Simulation summary

Crystal	Space group	Method	Volume [Å³ per atom]	measured
NbS2Br2	C2/m, No. 12	optB86b-vdW	24.2	-
Hf3CN2	Immm, No. 71	PBEsol	11.7	-
wurtz-stannite Ag2CdGeS4	-	r2SCAN+rVV10	22.6	-
Cu9Ga13S24	P-4, No. 81	HSE06+D3	18.9	-
LiYPd2Bi2	P6_3/mmc, No. 194	r2SCAN	21.6	-
LaTcN2	P4/mmm, No. 123	r2SCAN+rVV10	13.9	-
PbFCl-type strontium fluoroiodide	-	rev-vdW-DF2	26.5	-
BaPt3P	I4mm, No. 107	PBEsol	18.8	-
TiWO2(PO4)2	P1, No. 1	r2SCAN+rVV10	11.8	-
KLiTe	P4/nmm, No. 129	HSE06	30.0	volume = 30.12 Å³/atom (diffraction)
MgZrCl6	Fm-3m, No. 225	r2SCAN	30.6	-
CsCrTe2	R-3m, No. 166	r2SCAN	32.9	-
NaCl-type thallium bromide	-	rev-vdW-DF2	36.7	TlBr (Pm-3m): volume = 31.52 Å³/atom (diffraction)
Pd2GaSb	P-6m2, No. 187	LDA	17.8	-
AlCl3	C2/m	rev-vdW-DF2	22.2	volume = 22.09 Å³/atom (diffraction)
CaNCl	C2/m, No. 12	r2SCAN	20.4	-
TcRh5	P-6m2, No. 187	r2SCAN	13.8	-
BaTbMn2O5	P4/mmm, No. 123	r2SCAN	12.9	-
NaLi5Sb2	P4/mmm	r2SCAN	18.7	-
Th2PoO6	Imm2	PBEsol	14.1	-
NaBaCuO3	P2/m	r2SCAN+rVV10	15.6	-
LiMgBS3	P6_322, No. 182	r2SCAN	16.4	-
Ar2Hg	P-3m1, No. 164	r2SCAN+rVV10	33.1	-
Zr3Ru3As2Te	P-62m, No. 189	r2SCAN	17.2	-